HSE06 hybrid DFT predicts that PtRh2 (P-3m1) has a mean atomic volume of 14 Å3/atom.
OFR2 gives B3 BeTe a mean atomic volume of 22 Å3/atom.
GGA-PBEsol predicts that Sn8S3SeTe4 (R-3m) has a mean atomic volume of 27 Å3/atom.
r²SCAN+rVV10 predicts that LiSb3O4Cl2 (Amm2) (+1% biaxial strain in the (100) plane) has a mean atomic volume of 16 Å3/atom.
GGA-PBEsol gives Cu2HgSiSTeSe2 (Cm) a mean atomic volume of 22 Å3/atom.
r²SCAN+SOC predicts that Sc2NiAl8 (P4/mmm) has a mean atomic volume of 16 Å3/atom.
GGA-PBEsol gives CaCo2O6 (P-31m) (+2.25% uniaxial strain parallel to [11-20]) a mean atomic volume of 11 Å3/atom.
r²SCAN+rVV10 gives Ge5SnS5Te (P3m1) (-2.4% biaxial strain parallel to (0001)) (remark: doubtful: it relaxed to a cell whose proportions differ from the given one's by over 8%) a mean atomic volume of 24 Å3/atom.
PET-OMat-S (machine-learned potential) gives Sn4SSeTe2 (R3m) (+3.6% biaxial strain parallel to (11-20)) a mean atomic volume of 31 Å3/atom.
PET-OMAD-S (machine-learned potential) gives Cu2ZnSnS4 (P-42m) a mean atomic volume of 19 Å3/atom. In experiments on Cu2ZnSnS4 (I-4), the volume is 20.02 Å³/atom (293 K, diffraction).
AM05 gives IrRh (P-6m2) a mean atomic volume of 14 Å3/atom.
PET-OMat-S (machine-learned potential) gives BaAu2ZnGa (I-4m2) a mean atomic volume of 24 Å3/atom.
r2SCAN meta-GGA gives rutile-type IrO2 (-1% uniaxial strain parallel to [100]) a mean atomic volume of 11 Å3/atom. In experiments on unstrained IrO2 (P42/mnm), the volume is 10.68 Å³/atom (diffraction).
GGA-PBEsol gives Lu3AgO6 (P2/m) a mean atomic volume of 13 Å3/atom.
HISS predicts that Pb4CGe3 (P3m1) has a mean atomic volume of 27 Å3/atom.
PET-OMat-S (machine-learned potential) predicts that LuAl (Pm-3m) has a mean atomic volume of 22 Å3/atom.
HSE06 hybrid DFT predicts that NiAs-type PtSn (+0.8% biaxial strain parallel to (11-20)) has a mean atomic volume of 20 Å3/atom. In the lab, unstrained PtSn (P63/mmc) shows a volume of 19.81 Å³/atom (diffraction).
r2SCAN meta-GGA gives SrAl2S2Se2 (Cccm) a mean atomic volume of 25 Å3/atom.
HSE06 hybrid DFT gives Sr4Au (P2/m) a mean atomic volume of 49 Å3/atom.
GGA-PBEsol gives Rh5Cu (P4/mmm) (P = 4 GPa) a mean atomic volume of 13 Å3/atom.
GFN1-xTB (tight binding) predicts that SnSi7 (I-42m) has a mean atomic volume of 23 Å3/atom.
r²SCAN+D3(BJ)-ATM predicts that WAl (Pm-3m) has a mean atomic volume of 15 Å3/atom.
GGA-PBEsol gives Ag4Sn2SeS3Te2 (P1) a mean atomic volume of 27 Å3/atom.
DFT-LDA gives Na4Br3I (Pm-3m) a mean atomic volume of 26 Å3/atom.